DFT results

ZrPt₂Cu (space group I4/mmm) by HSE06 → elastic constant C13 164.7 GPa, elastic constant C33 312.1 GPa, elastic constant C44 97.19 GPa, Poisson's ratio (Hill average) 0.325, longitudinal speed of sound in a polycrystal 4.646 km/s, transverse speed of sound in a polycrystal 2.365 km/s
SrPtO₃ (space group Imma) by MACE-MPA-0 (machine-learned potential) → formation energy -1.59 eV per atom
NiAuSn₂ (space group P3̄m1) by PBEsol → resistivity times mean free path, ρλ (in the basal plane) 9.086 10⁻¹⁶ Ω m², resistivity times mean free path, ρλ (along c) 14.01 10⁻¹⁶ Ω m²
Sr2BiSbO6 (space group R-3), at 2 GPa by PBEsol → static dielectric constant 29.0
Mg₂CdSe₂Te (space group Cmc2₁), uniaxial [100] strain of -3%, laterally clamped by WC → energy relative to the unstrained cell 5.386 meV/atom, uniaxial stress, positive in tension -1.993 GPa
Pb₃Sn₃Se₂S₄ (space group P1) by HSE06 (remark: doubtful: it includes the strain energy of another functional's geometry) → energy of mixing from PbSnSe2 and PbSnS2 in the R3m structure 3.633 meV/atom
YSH (space group P6₃/mmc) by r2SCAN → lowest optical phonon at the zone centre (negative if imaginary) 126.1 cm⁻¹
Ti₂WAl (space group P4/mmm) by PET-OMat-S (machine-learned potential) → volume 16.3 Å³ per atom
MnMoCo₂ (space group P4/mmm) by AM05 → volume 11.3 Å³ per atom
CdBe2S2Se (space group C222) by HLE17 → hole mass (harmonic mean over directions) 0.618 m_e
La₂SSeH₂ (space group P3̄m1) by r²SCAN+D3(BJ) → mean electronic relative permittivity 6.963, long-wavelength refractive index (mean over directions) 2.639, birefringence (extraordinary less ordinary index) -0.052
YZrSb (space group P4/nmm) by HSE06 → volume 25.3 Å³ per atom
Cu₃Si (space group Cmmm) by r2SCAN → density of states within about 0.2 eV of the Fermi level 0.251 states/eV per atom, mean Fermi velocity 9.762 10⁵ m/s, Drude plasma energy (mean over directions) 7.839 eV, resistivity times mean free path, ρλ (mean over directions) 8.482 10⁻¹⁶ Ω m²
MgZn₅S₂Te₄ (space group Cm) by PBEsol → bulk modulus 54 GPa
ZrAs₂O₆F₂ (space group P3̄m1), at 6 GPa by HSE06+D3 (remark: doubtful: two programs disagree under rVV10) → lowest optical phonon at the zone centre (negative if imaginary) 67.91 cm⁻¹
AgCd2GaSe3S (space group Cm) by r2SCAN (remark: doubtful) → mean electronic relative permittivity 6.731, long-wavelength refractive index (mean over directions) 2.594
ScPtZn₂ (space group Fm3̄m) by HSE06 (remark: doubtful: it includes the strain energy of another functional's geometry) → formation energy -0.76 eV per atom
SnSi₃ (space group Pmmn) by PET-OMat-S (machine-learned potential) → volume 23.8 Å³ per atom
TiMoC (space group R3̄m) by rev-vdW-DF2 → density of states within about 0.2 eV of the Fermi level 0.854 states/eV per atom
Mg₃ZnO₄ (space group P3m1), under uniaxial strain of +2% in the [0001] direction by mBJ → calculated band gap 3.86 eV
HfW₂MoSi₄ (space group Pm) by MACE-MPA-0 (machine-learned potential) → shear modulus (Hill average) 78.04 GPa, Young's modulus (Hill average) 207.6 GPa, Poisson's ratio (Hill average) 0.330, longitudinal speed of sound in a polycrystal 5.415 km/s, transverse speed of sound in a polycrystal 2.727 km/s, elastic Debye temperature 369.8 K
Cs₂SrMgBr₆ (space group Fm3̄m) by PBEsol (remark: without LO-TO splitting) → highest zone-center phonon 232 cm⁻¹
Y3GaN (space group Pm-3m) by rev-vdW-DF2 → calculated band gap 0.00 eV
MgSc₂Zn (space group Fm3̄m) by HSE03 → volume 20.9 Å³ per atom
Co₂Ni₂GeSi (space group P4mm) by PBEsol+SOC → magnetic moment 0.14 μB per atom
4H-SiC (space group P63mc) by Tersoff (force field) → volume 10.4 Å³ per atom; vs experiment: SiC (R3m): volume = 10.33 Å³/atom (diffraction)
Pt₅Ga (space group Cmmm) by GAM → volume 15.5 Å³ per atom
YScO₂H₂ (space group P4̄m2) by PBEsol → elastic Debye temperature 648.7 K
SnGe (space group P3m1), (112̄0) plane strained biaxially by -0.75% by MACE-MPA-0+D3(BJ) (machine-learned potential) → volume 27.7 Å³ per atom
Ge₅SSe₃Te (space group R3m) by PBEsol (remark: doubtful: it relaxed to a cell whose proportions differ from the given one's by over 8%) → formation energy -0.21 eV per atom
NiPd₅Ag₂ (space group P2/m), fixed Pd₅PtAg₂ cell by PBEsol → lowest optical phonon at the zone centre (negative if imaginary) 57.51 cm⁻¹
Lu₂HfO₅ (space group C2/c) by HLE16 → mean electronic relative permittivity 3.639, long-wavelength refractive index (mean over directions) 1.908